DFT results

Task: estimate the r²SCAN+rVV10 result for C₈H₁₃ClN₂O₄Pd (P2₁/m, no. 11).
Answer: volume 10.4 Å³ per atom

Task: estimate the r²SCAN result for Rb₂Cd₂O₃ (P2₁/c, no. 14).
Answer: volume 19.4 Å³ per atom

Q: What does r²SCAN+rVV10 give for Rb₂Ag₂ZrS₄ (C222, no. 21)?
A: The volume is 26.9 Å³ per atom.

Q: What does r²SCAN+rVV10 give for C₈H₇ClO₂S (P2₁/c, no. 14)?
A: The volume is 10.6 Å³ per atom.

Task: estimate the r²SCAN result for Y₂ZnIn₃ (Fmmm, no. 69).
Answer: volume 23.9 Å³ per atom

Task: estimate the r²SCAN result for Rh₂RuIrSe₈ (P2/m, no. 10).
Answer: volume 19.1 Å³ per atom

Q: What does r²SCAN give for BaPdAgSn2 (P4/nmm)?
A: The volume is 25.5 Å³ per atom.

Task: estimate the r²SCAN result for HfFeRuSn (F4̄3m, no. 216).
Answer: volume 15.8 Å³ per atom

Q: What does r²SCAN give for Ca2RhGa12 (P4/mmm)?
A: The volume is 19.1 Å³ per atom.

Task: estimate the r²SCAN result for Ag₃Zn₂Ga₄ (P3m1, no. 156).
Answer: volume 16.9 Å³ per atom

Task: estimate the r²SCAN result for Ba₅(BO₃)₃F (Pnma, no. 62).
Answer: volume 16.2 Å³ per atom
When it is measured, the volume is 16.12 Å³/atom (293 K, diffraction).

Task: estimate the r²SCAN result for Mg₂Au₄Zn (C2/m, no. 12).
Answer: volume 18.5 Å³ per atom

Q: What does r²SCAN give for Ta2VRh (Ama2)?
A: The volume is 15.8 Å³ per atom.

Task: estimate the r²SCAN result for CaLaSi₄ (I4̄m2, no. 119).
Answer: volume 21.4 Å³ per atom

Q: What does r²SCAN give for BaSn₄(PO₄)₆ (R3̄, no. 148)?
A: The volume is 13.6 Å³ per atom.

Task: estimate the r²SCAN result for Tl2HgPu3O12 (C2/m).
Answer: volume 17.0 Å³ per atom

Task: estimate the r²SCAN result for TiRh (Cmmm).
Answer: volume 14.7 Å³ per atom
Measurements on TiRh (P4/mmm) find a volume of 14.60 Å³/atom (diffraction).

Task: estimate the r²SCAN result for Sr3La3Zn2RuO12 (Cm).
Answer: volume 13.9 Å³ per atom

Q: What does r²SCAN+rVV10 give for La₂Ac₃N₄ (P3̄m1, no. 164)?
A: The volume is 22.4 Å³ per atom.

Task: estimate the r²SCAN result for Y3Pd8Au (R3m).
Answer: volume 18.1 Å³ per atom

Q: What does r²SCAN+rVV10 give for C₇H₇Br₂N (P2₁/c, no. 14)?
A: The volume is 11.6 Å³ per atom.

Task: estimate the r²SCAN+rVV10 result for CaLa₃As₄ (Pm3̄m, no. 221).
Answer: volume 28.9 Å³ per atom

Task: estimate the r²SCAN result for AgAl₃ (R3̄m, no. 166).
Answer: volume 16.3 Å³ per atom

Q: What does r²SCAN give for ordered MgTe₀.₅Se₀.₅ (P4/mmm, no. 123)?
A: The volume is 23.5 Å³ per atom.